## AlIn4BN6 in P3m1, trigonal
HSE06@PBE results
calculated direct gap Eg,dir: 1.099 eV

## Au2Bi in Fd-3m, at 1.5 GPa
DFT-LDA results
calculated VBM–CBM gap: 0.00 eV
expt.: Au2Bi (Fd-3m) at ambient pressure: band gap = 0 eV (a metal, no gap)

## VCaSrO4 in I4mm, tetragonal, +4.5% shear strain between [110] and [001]
GGA-PBE results
density of states within about 0.2 eV of the Fermi energy: 0.303 states/eV per atom
spin polarization near the Fermi level: 81.84 %
largest on-site spin moment: 0.731 μ_B

## Sn2S3Se in Imm2, orthorhombic, -1.2% uniaxial strain along [100]
GGA-PBEsol results
conduction-band effective mass: 0.36 m_e

## Ge5Si3 in P3m1, trigonal, at 1.5 GPa
TPSS results
average volume per atom: 21.8 Å³ per atom

## SnSi7C8 in P3m1, trigonal, +1.2% biaxial strain in the (0001) plane
GGA-PBEsol results
directional harmonic mean hole mass ⟨1/mh*⟩⁻¹: 0.624 m_e
strain energy per atom: 5.179 meV per atom
avg. in-plane stress (+ = tension): 6.147 GPa

## zinc selenide, +1.2% uniaxial strain along [110]
GGA-PBE results
directional harmonic mean hole mass ⟨1/mh*⟩⁻¹: 0.220 m_e
strain energy per atom: 0.640 meV per atom
σ_uniaxial (tensile > 0): 0.877 GPa
expt.: unstrained ZnSe (F-43m): hole mass = 0.6 m_e (density-of-states)

## GaSe, sheet, on the lattice of GaS
GGA-PBEsol results
directional harmonic mean hole mass ⟨1/mh*⟩⁻¹: 0.243 m_e

## InAc3 in P63/mmc, hexagonal
AM05 results
density of states within about 0.2 eV of the Fermi energy: 1.306 states/eV per atom

## Ti3WSi2Ge2 in Pm, monoclinic
PET-OMat-S (machine-learned potential) results
average volume per atom: 15.5 Å³ per atom

## rock-salt titanium carbide
GGA-PBE results
remark: without LO-TO splitting
highest phonon wavenumber at q = 0 (without LO–TO splitting): 515 cm-1

## BaB2ZrO6 in R-3, rhombohedral
HSEsol results
calculated VBM–CBM gap: 6.11 eV